Calculations on the (31-3) surface of Li2Nb4O11 in C2/c with r²SCAN yield a surface energy γ of 0.91 J/m².

With r2SCAN+rVV10, we obtain for 2H-TaTe<sub>2</sub> a ΔE<sub>f</sub> of -0.40 eV/atom.

With HSE06, we obtain for Hf2 O5 Sn1 in C2/c a cell volume per atom of 13.5 Å^3/atom.

Calculations on Co3 Fe2 Mn1 in P4/mmm with r²SCAN yield a magnetization M of 2.33 μB/atom.

With r²SCAN, we obtain for the (010) surface of Cd2SiO4 in Pnma a surface energy γ of 0.86 J/m².

With r²SCAN, we obtain for Bi1 C1 Hf3 in Cmcm a weighted surface energy of the Wulff shape of 1.34 J/m², a fractional area of the dominant set of symmetry-equivalent faces on the Wulff polyhedron of 32 %, an ECS flatness of 1.38, an equilibrium crystal shape (ECS) elongation of 1.27, a Wadell sphericity of the Wulff polyhedron of 0.90 and a ΔE<sub>f</sub> (5 nm particle) of -0.369 eV/atom.

Calculations on Cd2Ga3As3Se2 in Imm2 with r2SCAN+rVV10 yield a ΔE vs. competing phases of 30 meV/atom.

Calculations on α′-HfMo<sub>2</sub>O<sub>8</sub> with r2SCAN+rVV10 yield an E<sub>ST</sub> (hole) of 0.73 eV and a self-trapped hole (STH) level above E<sub>v</sub> of 1.77 eV.

With RPBE, we obtain for Ge1 K1 O2 Te2 Ti4 in P4/mmm (compare: mixture) a volume calculated with the RPBE functional of 20.78 Å^3/atom and a RPBE formation energy of -1.416 eV/atom.

With GW (G0W0 from r2SCAN), we obtain for O3 Se1 Zn1 in Pnma (start: r²SCAN) a calculated band gap of 5.89 eV.

Calculations on Mo1 N2 Ni1 in P-6m2 with r²SCAN (remark: the magnetic order is undecided) yield a largest site-resolved magnetic moment of 0.14 μ_B, a saturation magnetic polarisation J<sub>s</sub> of 0.11 T, an abs((N_↑ − N_↓)/(N_↑ + N_↓)) at E<sub>F</sub> of 20 % and a ferromagnetic stabilization energy relative to the lowest competing magnetic order of 0.3 meV per magnetic atom.

Calculations on Mn<sub>4</sub>(OH)<sub>9</sub>F<sub>7</sub>·H<sub>2</sub>O in P1 with r2SCAN+rVV10 yield a density of 2.87 g/cm^3, a ΔE vs. competing phases of 50 meV/atom and a cohesion energy of 4.03 eV/atom.

With r²SCAN, we obtain for TiGe2O6 in Cc a cell volume per atom of 14.6 Å^3/atom.

Calculations on Ni8CrNb15O48 in P1 with r2SCAN+U yield a density of 5.50 g/cm^3 and a ΔE vs. competing phases of 23 meV/atom.

With r²SCAN, we obtain for lithiotantite (LiTa<sub>3</sub>O<sub>8</sub>) a cell volume per atom of 11.4 Å^3/atom. Experimentally, LiTa3O8 (C2/c) has a volume of 11.41 Å³/atom (diffraction).

With r²SCAN, we obtain for the (20-21) facet of Ti<sub>2</sub>AlC MAX phase a surface energy γ of 2.19 J/m².